{"compound": "In2Al5P3Bi4", "space_group": "R3m", "method": "PET-OMat-S (machine-learned potential)", "bulk elastic modulus [GPa]": 46}
{"compound": "barium strontium lead fluoride (BaSrPbF6)", "space_group": "Imm2", "system": "+2% uniaxial strain along [100]", "method": "hybrid DFT (HSE06)", "theoretical Eg [eV]": 6.36}
{"compound": "SeOCl2", "space_group": "P21/m", "method": "HLE17", "lowest photon energy hν with α ≥ 10 μm⁻¹ [eV]": 3.582, "optical reflectivity at a wavelength of 589 nm [%]": 12.57, "589 nm refractive index": 2.098, "Im(ñ) at 589 nm": 0.000, "193 nm refractive index": 1.534, "Im(ñ) at 193 nm": 0.287}
{"compound": "dolomite CaMgC2O6", "space_group": "R-3", "system": "+0.8% uniaxial strain along [11-20]", "method": "DFT (r2SCAN)", "remark": "without LO-TO splitting", "highest phonon wavenumber at q = 0 (without LO–TO splitting) [cm⁻¹]": 1452, "experiment": "unstrained CaMgC2O6 (R-3): highest zone-centre phonon = 1441 cm⁻¹ (295 K, Raman)"}
{"compound": "MgS", "space_group": "Cmcm", "method": "mBJ", "theoretical Eg [eV]": 4.24}
{"compound": "cesium tungsten oxide (Cs2WO3)", "space_group": "P-62c", "method": "DFT (PBEsol)", "GH [GPa]": 6.81, "VRH-averaged elastic modulus E [GPa]": 18.47, "Voigt-Reuss-Hill Poisson ratio ν_VRH": 0.356, "longitudinal sound velocity vl (polycrystalline) [km/s]": 2.484, "transverse sound velocity vt of the polycrystalline aggregate [km/s]": 1.175}
{"compound": "yttrium silicide (YSi3)", "space_group": "Cmcm", "system": "at 2 GPa", "method": "DFT (r2SCAN)", "lattice parameter along the a axis [angstrom]": 3.810, "cell length b [angstrom]": 20.86, "c lattice constant [angstrom]": 3.753, "density [g/cm3]": 3.855, "mean NN distance [angstrom]": 2.478, "avg. 1NN shell distance (Si site) [angstrom]": 2.658}
{"compound": "Y2CrTeO8", "space_group": "Cmmm", "method": "SOGGA11", "remark": "doubtful: it includes the strain energy of another functional's geometry", "heat of formation [eV per atom]": -1.90}